First-principles data

Pt₃Tl₂ (P6₃/mmc) by DFT-r2SCAN => volume 20 Å3/atom; vs observed: volume = 19.11 Å³/atom (diffraction)
Bi3ScO6 (R-3) by DFT-r2SCAN => volume 15 Å3/atom
CdGa₄Sb₄Se (R3m) by r2SCAN+rVV10 => volume 28 Å3/atom
PbSe₂ (P3̄m1) by r2SCAN+rVV10 => volume 26 Å3/atom